According to DFT (PBEsol), orthorhombic PtSi (Pnma) (-2.25% biaxial strain in the (010) plane) has a density of states within about 0.2 eV of the Fermi level of 0.216 states/eV per atom, an energy relative to the unstrained cell of 11.57 meV/atom and a mean in-plane stress, positive in tension of -5.896 GPa.

According to DFT (r2SCAN), EuSnN2 (#156) has a mean Fermi velocity of 1.489 10⁵ m/s and a largest spin moment on one atom of 6.271 μB.

According to DFT (r2SCAN), LaIrGe (I41md) has a bulk modulus of 115 GPa.

At the DFT (LDA) level, K2PtSeS (Pmmm) (-1.6% biaxial strain in the (001) plane) shows a lowest optical phonon at the zone centre (negative if imaginary) of 38.56 cm⁻¹.

According to MACE-MPA-0 (machine-learned potential), Sn2ZrHfO6 (#123) has a volume of 14.5 Å³ per atom.

At the CHGNet 0.3.0 (machine-learned potential) level, nickel(II) chromate (NiCrO4) (#63) (+1% uniaxial strain along [100]) shows a volume of 12.1 Å³ per atom. In experiments on unstrained NiCrO4 (Cmcm), the volume is 11.51 Å³/atom (diffraction).

According to DFT (PBE), CoPt4Ni3Si8 (#6) (+1.6% uniaxial strain along [001]) has a volume of 13.8 Å³ per atom.

According to PET-OMat-S (machine-learned potential), MnPtNi2 (#47) (-0.5% uniaxial strain along [001]) has an energy relative to the unstrained cell of 0.203 meV/atom and a uniaxial stress, positive in tension of -1.026 GPa.

At the DFT (PBEsol) level, MoReS4 (#187) shows a density of states within about 0.2 eV of the Fermi level of 0.601 states/eV per atom and a largest spin moment on one atom of 0.000 μB.

At the DFT (r2SCAN) level, Cd4Zn2SSe5 (P3m1) (-1% biaxial strain in the (0001) plane) shows a mean electron effective mass of 0.11 electron masses.

At the WC level, KBaI3 (Pnma) shows an energy relative to the P4/mbm structure of -63.93 meV/atom.

According to PBE+D3(BJ), Nb2Mo2S5Se3 (#156) (+0.8% biaxial strain in the (0001) plane) has an energy relative to the unstrained cell of 1.537 meV/atom and a mean in-plane stress, positive in tension of 1.842 GPa.

According to PBE+D3(BJ), In3Ga4AlSe8 (#156) has a volume of 26.2 Å³ per atom.

At the MACE-MPA-0 (machine-learned potential) level, magnesium titanium trioxide (MgTiO3) (#99) (at 2.5 GPa) shows a volume of 12.6 Å³ per atom. Measurements on MgTiO3 (R-3) at ambient pressure find a volume of 10.25 Å³/atom (diffraction).

According to DFT (r2SCAN), CaPbPBr (#25) has a volume of 38.8 Å³ per atom.

According to DFT (r2SCAN), Al4P2AsSb (#25) (-3% biaxial strain in the (010) plane) (remark: without LO-TO splitting) has a highest zone-center phonon frequency of 436 cm⁻¹.

According to rSCAN, cubic aluminium nitride (#216) (remark: without LO-TO splitting) has a highest zone-center phonon frequency of 669 cm⁻¹. In experiments on AlN (F-43m), the highest zone-centre phonon is 646 cm⁻¹ (film, infrared spectroscopic ellipsometry).

At the PET-OMat-S (machine-learned potential) level, WGeSi (#107) (remark: without LO-TO splitting) shows a highest zone-center phonon frequency of 350 cm⁻¹.

According to DFT (PBEsol), NaLaRu2O6 (P4/mmm) (on the lattice of NaLaSn2O6) has a density of states within about 0.2 eV of the Fermi level of 0.536 states/eV per atom and a spin polarisation near the Fermi level of -0.28 %.

According to DFT (PBE), SnGeSi2O8 (#47) (remark: doubtful: it includes the strain energy of another functional's geometry) has a formation energy of -1.82 eV per atom.

At the DFT (PBE) level, ordered In0.75Al0.25N (#6) shows a volume of 14.6 Å³ per atom.

According to GW (G0W0 from PBE), wurtzite zinc monoxide has a calculated band gap of 2.02 eV. Measurements on ZnO (P63mc) find a band gap of 3.4 eV.

According to DFT (PBEsol), sodium metaborate (NaBO2) (#14) has a hole mass (harmonic mean over directions) of 2.884 m_e.

According to DFT (PBE), L10 IrMn (P4/mmm) (-2.4% biaxial strain in the (110) plane) has a density of states within about 0.4 eV of the Fermi level of 0.991 states/eV per atom, a largest spin moment on one atom of 2.229 μB, an energy relative to the unstrained cell of 22.86 meV/atom and a mean in-plane stress, positive in tension of -12.17 GPa.

At the DFT (r2SCAN) level, a two-dimensional crystal of ordered In0.5Ga0.5S shows a hole mass (harmonic mean over directions) of 3.469 m_e.

According to PBE+D3(BJ), a two-dimensional crystal of cadmium diiodide (CdI2) has a hole mass (harmonic mean over directions) of 0.864 m_e.

According to DFT (PBEsol), ScBiO3 (#161) (remark: without LO-TO splitting) has a highest zone-center phonon frequency of 649 cm⁻¹.

At the hybrid DFT (HSE06) level, SnCd2SeTe2 (#164) shows a calculated band gap of 0.00 eV.

According to DFT (PBEsol), CuPtS2 (#164) has a formation energy of -0.14 eV per atom.

According to MACE-MPA-0 (machine-learned potential), PdCuNiSn (#31) has a shear modulus (Hill average) of 41.81 GPa, a Young's modulus (Hill average) of 113.9 GPa, a Poisson's ratio (Hill average) of 0.362, a longitudinal speed of sound in a polycrystal of 4.420 km/s, a transverse speed of sound in a polycrystal of 2.053 km/s and an elastic Debye temperature of 282.1 K.

According to LAK, α-BiB3O6 (C2) has a volume of 11.4 Å³ per atom. Experimentally, it has a volume of 11.13 Å³/atom (diffraction).

At the DFT (PBE) level, manganese selenogallate (MnGa2Se4) (#121) (-0.8% biaxial strain in the (001) plane) shows a strain normal to the (001) plane of 0.762 %.